DFT results

With r2SCAN, we obtain for cubic perovskite BaPaO3 a largest atomic moment of 0.73 μB, a magnetisation of 0.00 T and a lead of parallel spins over the best other order of -4 meV per magnetic atom. With r2SCAN, we obtain for Er2FeSi2 (C2/m) (remark: 4f moments left out) a largest atomic moment of 2.28 μB, a magnetisation of 0.00 T, a size of the spin polarisation at Fermi level of 0.0 % and a lead of parallel spins over the best other order of -84 meV per magnetic atom. With r²SCAN+U, we obtain for Sr2CrNpO6 (I4/m) a largest atomic moment of 2.41 μB, a magnetisation of 0.00 T and a lead of parallel spins over the best other order of -10 meV per magnetic atom. With r2SCAN, we obtain for PrCo2Ga6 (P4/mmm) (remark: 4f moments left out) a largest atomic moment of 1.12 μB, a magnetisation of 0.13 T, a size of the spin polarisation at Fermi level of 5 % and a lead of parallel spins over the best other order of 11.8 meV per magnetic atom. With r2SCAN, we obtain for Zr3Ga2 (P4/mbm) a largest atomic moment of 0.57 μB, a magnetisation of 0.00 T, a size of the spin polarisation at Fermi level of 0.0 % and a lead of parallel spins over the best other order of -34 meV per magnetic atom. Calculations on CaNi4In (F-43m) with r2SCAN yield a largest atomic moment of 0.20 μB, a magnetisation of 0.09 T, a size of the spin polarisation at Fermi level of 17 % and a lead of parallel spins over the best other order of 1 meV per magnetic atom. Calculations on GdPt7Pb2 (I4/mmm) with r2SCAN (remark: the magnetic order is undecided) yield a largest atomic moment of 6.98 μB, a magnetisation of 0.00 T, a size of the spin polarisation at Fermi level of 0.0 % and a lead of parallel spins over the best other order of -2 meV per magnetic atom. Calculations on YCo3 (R-3m) with r2SCAN yield a largest atomic moment of 1.87 μB, a magnetisation of 0.80 T, a size of the spin polarisation at Fermi level of 51 % and a lead of parallel spins over the best other order of 62 meV per magnetic atom. Experiment gives it an ordered moment of 0.8 μB (single crystal, for Co, polarised neutron diffraction) and a saturation moment per atom of 0.38 μB (crystalline, average Co moment). Calculations on Mn2OF2 (P-3m1) with r²SCAN+rVV10 yield a largest atomic moment of 4.17 μB, a magnetisation of 0.00 T and a lead of parallel spins over the best other order of -62 meV per magnetic atom. With r²SCAN+rVV10, we obtain for Sr2ThP2 (P-3m1) a largest atomic moment of 0.06 μB, a magnetisation of 0.02 T and a size of the spin polarisation at Fermi level of 10 %. With r²SCAN+U, we obtain for Sr2CoFeO6 (P4/mmm) a largest atomic moment of 3.55 μB, a magnetisation of 0.00 T, a size of the spin polarisation at Fermi level of 0.0 % and a lead of parallel spins over the best other order of -4.3 meV per magnetic atom. Experiment gives SrFe0.5Co0.5O3 (alloy, Pm-3m) a saturation moment per atom of 0.604 μB. Calculations on Ti3Nb2Ge3 (P3) with r2SCAN (remark: the magnetic order is undecided) yield a largest atomic moment of 0.19 μB, a magnetisation of 0.06 T, a size of the spin polarisation at Fermi level of 28 % and a lead of parallel spins over the best other order of 2 meV per magnetic atom. With r2SCAN, we obtain for tetragonal Fe2B (I4/mcm) a largest atomic moment of 2.45 μB, a magnetisation of 1.97 T and a size of the spin polarisation at Fermi level of 58 %. When it is measured, the ordered moment is 1.9 μB (tetragonal CuAl2-type, for Fe) and the saturation magnetisation is 1.51 T (293 K). With r2SCAN, we obtain for TiV2Ru5Ge2 (R-3m) a largest atomic moment of 0.81 μB, a magnetisation of 0.00 T, a size of the spin polarisation at Fermi level of 0.0 % and a lead of parallel spins over the best other order of -26.7 meV per magnetic atom. With r²SCAN+rVV10, we obtain for strontium pernitride (I4/mmm) a largest atomic moment of 0.26 μB, a magnetisation of 0.00 T, a size of the spin polarisation at Fermi level of 0.0 % and a lead of parallel spins over the best other order of -60 meV per magnetic atom. Calculations on PuMg2Ni2 (Pmmn) with r2SCAN yield a largest atomic moment of 4.60 μB, a magnetisation of 0.00 T, a size of the spin polarisation at Fermi level of 0.0 % and a lead of parallel spins over the best other order of -8 meV per magnetic atom. With r2SCAN, we obtain for B20 iron monogermanide a largest atomic moment of 2.26 μB, a magnetisation of 0.00 T, a size of the spin polarisation at Fermi level of 0.0 % and a lead of parallel spins over the best other order of -16 meV per magnetic atom. As measured, it has an ordered moment of 1 μB (cubic B20, for Fe, quoted from earlier work) and a saturation moment per atom of 0.5 μB (cubic B20). Calculations on AuCu3-type UIr3 with r2SCAN (remark: the magnetic order is undecided) yield a largest atomic moment of 0.79 μB, a magnetisation of 0.09 T, a size of the spin polarisation at Fermi level of 45 % and a lead of parallel spins over the best other order of 2 meV per magnetic atom. With r2SCAN, we obtain for Sm4Mg3Co2 (P2/m) (remark: 4f moments left out; the magnetic order is undecided) a largest atomic moment of 1.29 μB, a magnetisation of 0.00 T, a size of the spin polarisation at Fermi level of 0.0 % and a lead of parallel spins over the best other order of -3 meV per magnetic atom. With r2SCAN, we obtain for GdAl4 (Imma) a largest atomic moment of 7.16 μB, a magnetisation of 0.00 T, a size of the spin polarisation at Fermi level of 0.0 % and a lead of parallel spins over the best other order of -34 meV per magnetic atom. Calculations on SrCa2Ni9 (R-3m) with r2SCAN yield a largest atomic moment of 0.51 μB, a magnetisation of 0.21 T, a size of the spin polarisation at Fermi level of 56 % and a lead of parallel spins over the best other order of 15 meV per magnetic atom. With r²SCAN+rVV10, we obtain for Ti4Re2Hg (P4/nmm) a largest atomic moment of 0.52 μB, a magnetisation of 0.21 T, a size of the spin polarisation at Fermi level of 5 % and a lead of parallel spins over the best other order of 0.0 meV per magnetic atom. Calculations on ZnGa7Te8 (R3m) with r2SCAN yield a largest atomic moment of 0.16 μB, a magnetisation of 0.00 T, a size of the spin polarisation at Fermi level of 0.0 % and a lead of parallel spins over the best other order of -19 meV per magnetic atom. Calculations on CrFeP2 (P21/m) with r2SCAN yield a largest atomic moment of 1.82 μB, a magnetisation of 0.00 T, a size of the spin polarisation at Fermi level of 0.0 % and a lead of parallel spins over the best other order of -23 meV per magnetic atom. With r2SCAN, we obtain for Hg-1201 (P4/mmm) a largest atomic moment of 0.48 μB, a magnetisation of 0.00 T and a lead of parallel spins over the best other order of -52 meV per magnetic atom. Calculations on K6Gd4O9 (C2/m) with r2SCAN yield a largest atomic moment of 6.86 μB, a magnetisation of 0.00 T and a lead of parallel spins over the best other order of -3 meV per magnetic atom. Calculations on PaAl4 (I4/mmm) with BEEF-vdW (remark: the magnetic order is undecided) yield a largest atomic moment of 0.66 μB, a magnetisation of 0.11 T, a size of the spin polarisation at Fermi level of 40 % and a lead of parallel spins over the best other order of 3 meV per magnetic atom. With r2SCAN, we obtain for Pr3Mg2Pd6 (Im-3m) (remark: 4f moments left out) a largest atomic moment of 0.04 μB, a magnetisation of 0.03 T and a size of the spin polarisation at Fermi level of 6 %. With r2SCAN, we obtain for MgNi3B (Pm-3m) a largest atomic moment of 0.17 μB, a magnetisation of 0.11 T, a size of the spin polarisation at Fermi level of 5 % and a lead of parallel spins over the best other order of 2.4 meV per magnetic atom. With r²SCAN+rVV10, we obtain for CsRu2P2 (P4/mmm) a largest atomic moment of 0.45 μB, a magnetisation of 0.00 T, a size of the spin polarisation at Fermi level of 0.0 % and a lead of parallel spins over the best other order of -7 meV per magnetic atom. Calculations on NiRhIr2 (I-4m2) with r2SCAN (remark: the magnetic order is undecided) yield a largest atomic moment of 0.71 μB, a magnetisation of 0.26 T, a size of the spin polarisation at Fermi level of 12 % and a lead of parallel spins over the best other order of 1 meV per magnetic atom. Calculations on LaZrSb (I4/mmm) with r²SCAN+rVV10 yield a largest atomic moment of 0.21 μB, a magnetisation of 0.00 T, a size of the spin polarisation at Fermi level of 0.0 % and a lead of parallel spins over the best other order of -5 meV per magnetic atom.